DFT results

Within r²SCAN+rVV10, Ra2BaI6 in P-3m1 is found to have a heat of formation of -2.0 eV per atom.
KYTe2 in R-3m was studied in HSEsol, where its net magnetic moment μ equals 0.0 Bohr magnetons per atom.
As measured, CsCuHfSe3 (Cmcm) has a band gap of 1.2 eV (powder, diffuse reflectance). CsCuHfSe3 in Cmcm was studied in PBE, where its calculated smallest direct band-gap energy Eg,dir equals 0.40 eV.
Within PBE, orthorhombic silver metavanadate in Cmme is found to have a calculated smallest direct band-gap energy Eg,dir of 1.37 eV.
Experimentally, Eu2SiO4 (Pnma) has a volume of 14.10 Å³/atom (diffraction). orthorhombic europium orthosilicate in Cmcm was studied in r²SCAN, where its mean atomic volume equals 15 Å^3/atom.
Within PBEsol+DMFT at 600 K, orthorhombic LiMn₃O₄ in Immm (double counting: following, kelvin: 600) is found to have a magnetic-ion contribution to the states at the poorer edge of the DMFT gap (0 if there is no gap or a wide band sets it) of 34 % and a mean persistent Mn moment (DMFT) of 4.5 μ_B.
Within r²SCAN, orthorhombic SrCaPd in Pnma is found to have a mean atomic volume of 30 Å^3/atom.
BaOs4Sb12 in Im-3 was studied in r²SCAN, where its net magnetic moment μ equals 0.0 Bohr magnetons per atom.
hexagonal PaAu₂ in P6/mmm was studied in r²SCAN, where its ρ equals 16.56 g/cc, its decomposition energy (negative if stable) equals -181 meV per atom, its energy of cohesion equals 5.00 eV per atom and its DOS at the Fermi level equals 0.33 per eV per atom.
Within r²SCAN, hexagonal YMgZn in P6̄2m is found to have a bulk modulus of 59 GPa.
orthorhombic Na₃AuS₂ in Ibam was studied in r²SCAN, where its calculated smallest direct band-gap energy Eg,dir equals 3.16 eV.
monoclinic BeBO₂F in P2₁ was studied in PBE, where its mean atomic volume equals 9 Å^3/atom.
Within PBE, trigonal chromium selenide bromide in P3m1 is found to have a ρ of 4.30 g/cc and an energy of cohesion of 3.37 eV per atom.
Within r²SCAN, Ca4Ag4Cd in I4/mmm is found to have a ρ of 4.78 g/cc, a decomposition energy (negative if stable) of 25 meV per atom, an energy of cohesion of 2.61 eV per atom and a DOS at the Fermi level of 0.49 per eV per atom.
hexagonal Sc₃Ni₃AlSi₂ in P6̄2m was studied in r²SCAN, where its bulk modulus equals 131 GPa.
triclinic Cs₂Na₂Al₃Cl₁₃ in P1 was studied in r²SCAN+rVV10, where its heat of formation equals -2.1 eV per atom.
calcite-type gallium borate was studied in r²SCAN+rVV10, where its bulk modulus equals 220 GPa.
triclinic Ba₃Si₂B₆O₁₆ in P1̄ was studied in G₀W₀@r²SCAN, where its calculated difference between the direct and fundamental G0W0 band gaps without excitonic effects equals 0.09 eV.
hexagonal TlCrO₃ in P6₃22 was studied in r²SCAN+U, where its mean atomic volume equals 13 Å^3/atom.
Sr6Ac2O9 in P-31m was studied in r²SCAN, where its ρ equals 5.84 g/cc, its decomposition energy (negative if stable) equals 88 meV per atom and its energy of cohesion equals 5.62 eV per atom.
Within r²SCAN, cubic lithium tetrahydroberyllate in Fd3̄m is found to have a ρ of 0.35 g/cc and an energy of cohesion of 2.54 eV per atom.
Within PBE, half-Heusler TiCoSn is found to have a heat of formation of -0.3 eV per atom.
Within r²SCAN, LuHf3Ti2 in P-62m is found to have a ρ of 10.39 g/cc, an energy of cohesion of 5.40 eV per atom and a DOS at the Fermi level of 0.87 per eV per atom.
Experiment gives GdIr2B2 (Fddd) a volume of 14.56 Å³/atom (diffraction). tetragonal GdIr₂B₂ in I4/mmm was studied in r²SCAN, where its mean atomic volume equals 14 Å^3/atom.